crystal  space group  system  functional  remark  electron-phonon resistivity at 300 K [μΩ-cm]  measured
Nb2TaC3  P-3m1  on the lattice of Hf2TaC3  GGA-PBEsol  -  31.4  -
TaTiMo2  P2/m  lattice fixed to that of TaWMo2  GGA-PBEsol  -  19.6  -
TiIr3  I4/mmm  -  GGA-PBEsol  -  20.3  -
WIr2Al  P4/mmm  -  GGA-PBEsol  -  5.8  -
WC-type MoN  P-6m2  -  GGA-PBEsol  -  18.0  -
TaWMoP3  P-6  -  GGA-PBEsol  -  18.1  -
rock-salt HfN  -  -3.6% equibiaxial strain in (110), other strain components zero  GGA-PBEsol  -  8.4  unstrained HfN (cubic, Fm-3m): resistivity 33 μΩ cm (298 K)
AuGa2  Fm-3m  -  GGA-PBEsol  -  9.6  resistivity 13 μΩ cm (295 K, quoted from Jan et al.)
B2 RuGa  Pm-3m  at 3 GPa  GGA-PBEsol  -  10.5  -
gamma-TiAl  P4/mmm  (001) in-plane biaxial strain of +3%  r²SCAN  -  19.6  unstrained TiAl (phase not stated): resistivity 48.5 μΩ cm (fused sample)
CrB-type VB  Cmcm  -  GGA-PBEsol  -  9.1  resistivity 35 μΩ cm (CrB type)
TaTiC2  P4/nmm  superlattice with a 2 + 2 repeat  GGA-PBEsol  -  16.1  -
NaAg2  Fd-3m  -  GGA-PBEsol  -  5.2  -
fcc Ca  Fm-3m  (001) in-plane biaxial strain of -4.5%  r²SCAN  -  7.6  unstrained Ca (fcc, Fm-3m): resistivity 3.43 μΩ cm
W  Im-3m  -1% biaxial strain in the (111) plane  r²SCAN  -  4.8  unstrained W (bcc, Im-3m): resistivity 5.6 μΩ cm
hexagonal NbB2  -  (11-20) in-plane biaxial strain of +2%  GGA-PBEsol  -  10.2  unstrained NbB2 (C32, hexagonal, P6/mmm): resistivity 12 μΩ cm
Nb2CSn MAX phase  -  -  GGA-PBEsol  -  14.8  resistivity 58 μΩ cm (300 K)
fluorite-type CoSi2  -  -1% uniaxial strain parallel to [110]  GGA-PBEsol  -  9.0  unstrained CoSi2 (Fm-3m): resistivity 15 μΩ cm (single crystal, 298 K, high residual resistivity from defects)
ScSe  Fm-3m  on the lattice of ScS  GGA-PBEsol  doubtful  20.2  -
TiRu2Al  P4/mmm  -  GGA-PBEsol  -  10.6  -
Ru3Pt  P-6m2  -  r²SCAN  -  11.2  -
rock-salt TiC  Fm-3m  (001) in-plane biaxial strain of -1.2%  r²SCAN  -  11.0  unstrained TiC (face centered cubic, Fm-3m): resistivity 60 μΩ cm (293 K)
TaW  Pm-3m  -  GGA-PBEsol  -  5.8  -
Pt3Ir  P-6m2  lattice fixed to that of Ru3Ir  GGA-PBEsol  -  13.7  -
hexagonal close-packed Zr  -  -  GGA-PBEsol  -  49.9  resistivity 41.7 μΩ cm (273 K)
γ-MoC  -  -  r²SCAN  -  8.5  MoC (hexagonal): resistivity 50 μΩ cm
Ta2TiC3  P-3m1  -  GGA-PBEsol  -  15.5  -
CoCuAl2  Fm-3m  -  GGA-PBEsol  -  9.9  -
AlB2-type MgB2  -  -  r²SCAN  -  6.6  resistivity 10 μΩ cm (AlB2 type, 300 K, clean sample)
Pd  Fm-3m  +3.38% [110]/[001] shear strain  r²SCAN  -  9.4  unstrained Pd (fcc, Fm-3m): resistivity 10.8 μΩ cm (273 K)
ZrGeSb  P4/nmm  lattice fixed to that of TiGeSb  GGA-PBEsol  -  13.1  -
TiTaW2  P4mm  -  GGA-PBEsol  -  17.0  -